Calculated properties

At the r2SCAN+rVV10 level, In6S7 in P21/m shows a D_calc of 5.09 g cm⁻³, a decomposition energy (negative if stable) of 13 meV atom⁻¹ and a cohesive energy of the solid of 3.60 eV atom⁻¹.

At the r²SCAN level, the (100) surface plane of Ca3AlO in Pm-3m (remark: on the Ca2O side of (100), N next to Ca, H to Ca and O) shows an energy barrier for NH3 dissociation from the molecularly adsorbed state (r²SCAN) of 0.55 eV and a DFT-r2SCAN transition-state energy for bond cleavage in NH3 of -0.045 eV.

At the r²SCAN level, SrSm2FeS5 in I4/mcm shows an E_form of -2.0 eV atom⁻¹.

At the band alignment in G0W0 (on r2SCAN's bands) level, the (001) surface of Ba2TiS4 in Pnma shows an ionisation potential of the most stable crystal face from one-shot GW of 5.69 eV and an E_vac − E_CBM (G_0W_0) of 2.14 eV.

According to GGA-PBEsol, the (21-30) surface plane of Zr5Sn3C in P63/mcm has a surface energy γ of 1.6 J/m2.

At the r²SCAN level, Fe4Co8GaSi3 in R-3m shows a largest local moment of 3.06 μB, a saturation magnetic polarisation J_s of 1.51 T, an abs((N_↑ − N_↓)/(N_↑ + N_↓)) at E_F of 100 % and an energetic preference for ferromagnetism over the lowest-lying alternative ordering of 90 meV per magnetic atom.

At the r²SCAN level, Sc3GaO6 in Ia-3 shows an atomic volume of 11 Å^3/atom.

According to r²SCAN, the (114) surface of Sr4Hg3Sb in I4/mmm has a surface energy γ of 0.6 J/m2.

At the the study of adsorption in HSE06 (starting from r2SCAN's structures) level, the (001) surface plane of Ba4Zr3O10 in I4/mmm (slab: large) shows a F adsorption energy (HSE06) of 0.90 eV.

At the r2SCAN+rVV10 level, the (0001) surface plane of Bi3InTe4 in R-3m shows a surface energy γ of 0.2 J/m2.

According to r²SCAN, H in an interstitial position (H_i) in Ca2Ga3 in Fdd2 has a binding energy of an extra hydrogen atom to the host lattice of 0.22 eV, a relaxation volume of one H interstitial of 2.0 Å³ and a net cell magnetic moment change ΔM for one added H atom of 0.00 μB.

At the r²SCAN level, the (110) surface plane of HfO2 in Pca21 shows a surface energy γ of 1.8 J/m2.

At the optB86b-vdW level, zinc-blende CdS in F-43m shows a D_calc of 4.75 g cm⁻³ and a decomposition energy (negative if stable) of -339 meV atom⁻¹. Experimentally, CdS (F-43m) has a density of 4.82 g/cm³ (cubic).

At the r2SCAN+rVV10 level, Nd2InTe in R-3m shows an incompressibility of 56 GPa.

According to HSE, orthorhombic perovskite YInO3 has a calculated electronic band gap of 4.3 eV. When YInO3 (P63cm) is measured, the band gap is 3.8 eV (powder, diffuse reflectance edge).

At the HSE level, wurtzite-derived Mg2PN3 shows a calculated electronic band gap of 5.1 eV. In the lab, it shows a band gap of 5.0 eV (powder, diffuse reflectance).

According to r²SCAN, the (010) surface plane of MnFeB3 in Cmcm (remark: on (010), next to B and Fe, at a higher saddle than the lowest, with the bond at 1.74 Å) has a DFT-r2SCAN transition-state energy for bond cleavage in N2 of 2.360 eV.

According to the study of adsorption in BEEF-vdW (on RPBE's structures), the (001) surface plane of TaRuB in Pmma (slab: large) has a σ(E_ads) of CO from the BEEF-vdW ensemble of 0.12 eV.

According to r²SCAN, Y5Ga3 in C2/c (without spin polarization) has an E_form of -0.6 eV atom⁻¹.

According to r2SCAN+D4, the (100) surface plane of Sb2OSe2 in P4/nmm (remark: perhaps lowered by a distortion) has a surface energy γ of 0.2 J/m2.

At the r²SCAN level, Br in an interstitial position (Br_i) in Ti2ZnN in Cmcm (remark: with one Zn atom pushed out of its site, with the framework broken) shows a binding energy of an extra bromine atom to the host lattice of -2.61 eV.

According to r²SCAN, NbMoSi4 in P2 has a shear elastic modulus of 159 GPa and a Young's modulus of elasticity of 377 GPa.

At the r²SCAN level, Cu2HfSe3 in Cc shows an atomic volume of 23 Å^3/atom.

At the r²SCAN level, the (111) surface plane of ScHf3O in Pm-3m shows a work function Φ of 4.1 eV.